Simulation summary

Cl1 Nb1 O8 Pb2 Se2 [P2_1, #4] by HSE06, corrected for spin-orbit coupling -> E_form -1.40 eV per atom
YbCl2 [Pbca] by BEEF-vdW, with its ensemble's spread -> E_form -2.43 eV per atom [lab value: formation enthalpy = -799.1 kJ/mol, or -2.761 eV/atom (orthorhombic, 298 K)]
Bi1 Eu1 O9 W2 [Pnma, #62] by PBE+U -> E_form -2.34 eV per atom
Ag5 Cs1 Te3 [P4_2/mnm, #136] by vdW-DF3-opt2 -> E_form -0.27 eV per atom
AsI3 (arsenic(III) iodide) [R-3, #148] by LDA (remark: it relaxed far from the starting structure) -> E_form -0.19 eV per atom [lab value: formation enthalpy = -58.2 kJ/mol (D0_5, trigonal, 298 K)]
Tl2Te (dithallium telluride) [C2/c, #15] by BLYP (remark: it relaxed far from the starting structure) -> E_form -0.38 eV per atom [lab value: formation enthalpy = -92 kJ/mol (298 K)]
CaB4O7 [P21/c] by r²SCAN -> E_form -2.80 eV per atom [lab value: formation enthalpy = -3360.3 kJ/mol (single crystal, 298 K)]
Ag2 Sc1 [I4/mmm, #139] by MS2 -> E_form -0.32 eV per atom
Cs1 Se3 Y1 Zn1 [Cmcm, #63] by r²SCAN+D3 -> E_form -1.67 eV per atom
L10 NbIr by MS2 -> E_form -0.54 eV per atom
O20 P5 Rb3 Ti3 [Pca2_1, #29] by r²SCAN+rVV10 -> E_form -2.80 eV per atom
beta-potassium sulphate by r²SCAN+D4 -> E_form -2.08 eV per atom [lab value: formation enthalpy = -2.1288 eV/atom (arcanite, 298 K)]
K2Si4O9 (potassium tetrasilicate) [P6_3/m, #176] by RPBE -> E_form -2.43 eV per atom [lab value: K2Si4O9 (phase not stated): formation enthalpy = -4315.8 kJ/mol (298 K)]
BaZnF4 (barium zinc fluoride) [Cmc2_1, #36] by SCAN -> E_form -3.41 eV per atom
wurtzite aluminum nitride [P6_3mc, #186] by r²SCAN -> E_form -1.63 eV per atom [lab value: formation enthalpy = -318 kJ/mol (hexagonal, 298 K)]
Na2SO3 (sodium sulphite) [P-3, #147] by r²SCAN0 -> E_form -1.83 eV per atom [lab value: formation enthalpy = -1100.8 kJ/mol (298 K)]
monazite cerium(III) phosphate by r²SCAN+D3 -> E_form -3.27 eV per atom [lab value: formation enthalpy = -1939 kJ/mol (monoclinic)]
rock-salt thorium monocarbide by r²SCAN0 -> E_form -0.49 eV per atom [lab value: formation enthalpy = -0.6509 eV/atom (298 K)]
Au3 Ho1 [Pmmn, #59] by r²SCAN+D3 -> E_form -0.79 eV per atom
Bi2O2Se (bismuth oxyselenide) [I4/mmm, #139] by B3LYP -> E_form -0.88 eV per atom [lab value: formation enthalpy = -437.7 kJ/mol (298 K, temperature dependence of measured decomposition pressure)]
Fe1 Ge1 H6 O6 [P1, #1] by r²SCANh -> E_form -1.31 eV per atom
RbAg2SbS4 [P3221] by r²SCAN+D4 -> E_form -0.49 eV per atom
Cu2 Rb2 S4 Ti1 [P4_2/mcm, #132] by PBE0 -> E_form -1.22 eV per atom
PdSe [P42/mbc] by optB88-vdW -> E_form -0.31 eV per atom
lanthanum orthoferrite perovskite [Pnma, #62] by revPBE+D3 -> E_form -2.40 eV per atom [lab value: formation enthalpy = -2.801 eV/atom (compiled experimental thermochemistry)]
tetragonal barium peroxide by r²SCAN+D3 -> E_form -2.14 eV per atom [lab value: formation enthalpy = -628 kJ/mol, or -2.17 eV/atom]
beta-K2SO4-type thallium(I) selenate by MS2 (remark: it relaxed far from the starting structure) -> E_form -0.81 eV per atom [lab value: formation enthalpy = -635.8 kJ/mol (298.15 K, solubility measurements)]
rock-salt AgBr [Fm-3m] by r²SCANh -> E_form -0.52 eV per atom [lab value: formation enthalpy = -100.4 kJ/mol (bromargyrite, 298 K)]
CdSiO3 [P21/c] by r²SCAN0 -> E_form -2.42 eV per atom [lab value: formation enthalpy = -1189 kJ/mol (monoclinic, 298 K)]
PdGa [P213] by OFR2 -> E_form -0.65 eV per atom [lab value: formation enthalpy = -143 kJ/mol, or -0.742 eV per atom (give or take 0.024, by high-temperature direct synthesis calorimetry)]
α-beryllium hydride by SCAN -> E_form -0.12 eV per atom [lab value: BeH2 (phase not stated): formation enthalpy = -4.6 kcal/mol (298.15 K)]
chalcopyrite CuInS2 [I-42d] by vdW-DF3-opt2 -> E_form -0.53 eV per atom [lab value: formation enthalpy = -222 kJ/mol (give or take 0.034, from 902 to 1,110 K, by Knudsen-cell mass spectrometry)]